{"compound": "chalcopyrite AgAlS2", "system": "at 2 GPa", "lab value": "AgAlS2 (I-42d) at ambient pressure: volume = 20.80 Å³/atom (diffraction)", "method": "PBEsol", "average volume per atom [Å³ per atom]": 20.2}
{"compound": "MnP-type PdSi", "system": "at 3 GPa", "lab value": "PdSi (Pnma) at ambient pressure: volume = 14.51 Å³/atom (diffraction)", "method": "r²SCAN", "average volume per atom [Å³ per atom]": 14.5}
{"compound": "MoCo2Cu", "space_group": "I4/mmm, No. 139", "method": "r²SCAN", "average volume per atom [Å³ per atom]": 11.6}
{"compound": "Zr2Co2Sn", "space_group": "P4/mbm, No. 127", "system": "+1.5% uniaxial strain along [001]", "method": "r²SCAN", "average volume per atom [Å³ per atom]": 16.8}
{"compound": "Ru2CoNiAl4", "space_group": "P4mm, No. 99", "method": "mBEEF", "average volume per atom [Å³ per atom]": 12.3}
{"compound": "SnGe4Te5", "space_group": "Cm, No. 8", "system": "+2% uniaxial strain along [100]", "method": "CHGNet 0.3.0 (machine-learned potential)", "average volume per atom [Å³ per atom]": 28.5}
{"compound": "Ca2PdAu3In2", "space_group": "P3m1, No. 156", "system": "+2% biaxial strain in the (0001) plane", "method": "MACE-MPA-0 (machine-learned potential)", "average volume per atom [Å³ per atom]": 23.1}
{"compound": "Zn4Sn3SiAs8", "space_group": "C2", "method": "PBEsol", "average volume per atom [Å³ per atom]": 24.1}
{"compound": "MgLaAu2Zn2", "space_group": "C2/m, No. 12", "method": "SevenNet-l3i5 (machine-learned potential)", "average volume per atom [Å³ per atom]": 21.1}
{"compound": "Ag4Pb", "space_group": "R-3m, No. 166", "method": "MACE-MPA-0 (machine-learned potential)", "average volume per atom [Å³ per atom]": 20.9}
{"compound": "Co4PtFe", "space_group": "Pmm2, No. 25", "method": "SevenNet-0 (machine-learned potential)", "average volume per atom [Å³ per atom]": 11.8}
{"compound": "HfNb2P", "space_group": "Cmcm, No. 63", "system": "at 10 GPa", "method": "r²SCAN", "average volume per atom [Å³ per atom]": 16.5}
{"compound": "Ta2Co3NiSi4", "space_group": "P-4m2, No. 115", "method": "PET-OMat-S (machine-learned potential)", "average volume per atom [Å³ per atom]": 12.8}
{"compound": "CH3N3O2Se", "space_group": "P-1, No. 2", "system": "at 4 GPa", "method": "rVV10", "average volume per atom [Å³ per atom]": 10.2}
{"compound": "KCdFBrCl", "space_group": "Pm", "system": "Pm order with 57% unlike pairs", "method": "PET-MAD-S 1.6 (machine-learned potential)", "average volume per atom [Å³ per atom]": 26.7}
{"compound": "Y3Ga2SiGe", "space_group": "Cm, No. 8", "method": "r²SCAN", "average volume per atom [Å³ per atom]": 21.9}
{"compound": "RbAg3I6", "space_group": "Cmmm", "system": "at 3 GPa", "method": "r²SCAN", "average volume per atom [Å³ per atom]": 33.7}
{"compound": "Cu4Sn", "space_group": "R-3m, No. 166", "method": "HSE06", "average volume per atom [Å³ per atom]": 15.2}
{"compound": "HfSbTe4", "space_group": "C2", "method": "rev-vdW-DF2", "average volume per atom [Å³ per atom]": 31.7}
{"compound": "Sr2W3O8", "space_group": "C2/m, No. 12", "method": "r²SCAN", "average volume per atom [Å³ per atom]": 13.4}
{"compound": "MgCu2F8", "space_group": "I422, No. 97", "method": "PBEsol", "average volume per atom [Å³ per atom]": 11.5}
{"compound": "Ti3Ni2AgAl15", "space_group": "Cm, No. 8", "method": "SevenNet-0 (machine-learned potential)", "average volume per atom [Å³ per atom]": 15.7}
{"compound": "Ge2HgS2Te", "space_group": "P-3m1, No. 164", "system": "at 4.5 GPa", "method": "PBEsol", "average volume per atom [Å³ per atom]": 20.3}
{"compound": "Mg3Hg4Se2Te5", "space_group": "R3m, No. 160", "method": "r²SCAN", "average volume per atom [Å³ per atom]": 32.6}